First-principles data

Formula & Space group & Case & Theory & Remark & Result & experiment \\
\hline
K2 O8 Pb1 Se2 & R-3m & (11-20) plane strained biaxially by -1.6% & PET-OMat-S+D3(BJ) (machine-learned potential) & - & E$_{strained}$ − E$_{unstrained}$ 2.077 meV per atom; average in-plane stress (σ$_{xx}$ + σ$_{yy}$)/2 (tensile > 0) -1.345 GPa & - \\
Nb2 O12 Sc5 & C2/m & (100) plane strained biaxially by -1.5% & PET-MAD-S 1.6 (machine-learned potential) & - & lowest zone-centre optic mode frequency (negative when imaginary) 105.0 cm-1 & - \\
Cu2 Ge1 Mg1 Se4 & I-42m & uniaxially strained by +3% along [001] & GW (G₀W₀@HSE06) & - & theoretical minimum direct band gap 1.206 eV & - \\
Zr3Ti3Zn2Si & P-62m & - & WC & - & volume per atom 17.6 A^3/atom & - \\
Co2 Si1 Sn2 & P-3m1 & - & PBEsol & - & lowest zone-centre optic mode frequency (negative when imaginary) 94.91 cm-1 & - \\
Cu2ZnGeS3Te & Cm & +4.5% shear strain between [001] and [010] & r2SCAN & - & theoretical minimum direct band gap 0.436 eV & - \\
Ag2 Ca1 Ge1 S4 & I222 & - & PET-OMat-S (machine-learned potential) & - & ΔH$_{f}$ -0.69 eV/atom & - \\
W3MoSe4Te4 & Pmm2 & - & LDA & doubtful: it includes the strain energy of another functional's geometry & ΔH$_{f}$ -0.38 eV/atom & - \\
La1 Pt1 & P6$_{3}$/mmc & - & PBEsol & - & product of resistivity and electron mean free path in the ab plane 18.84 10⁻¹⁶ Ω m²; ρλ along the c-axis 10.20 10⁻¹⁶ Ω m² & - \\
O7 Si2 Sr1 Zr1 & C2 & - & r2SCAN+D3(BJ) & - & volume per atom 12.8 A^3/atom & O7 Si2 Sr1 Zr1 (P21/c): volume 13.28 Å³/atom (295 K, diffraction) \\
Ir1 Li1 Te2 & P-3m1 & - & PET-OMAD-S (machine-learned potential) & - & lowest zone-centre optic mode frequency (negative when imaginary) 146.0 cm-1 & - \\
niobia & C2/m & uniaxially strained by +1% along [001] & HSE12s & - & theoretical minimum direct band gap 4.403 eV & unstrained Nb2O5 (orthorhombic T-phase, Pbam): band gap 3.42 eV (powder, UV-vis spectroscopy) \\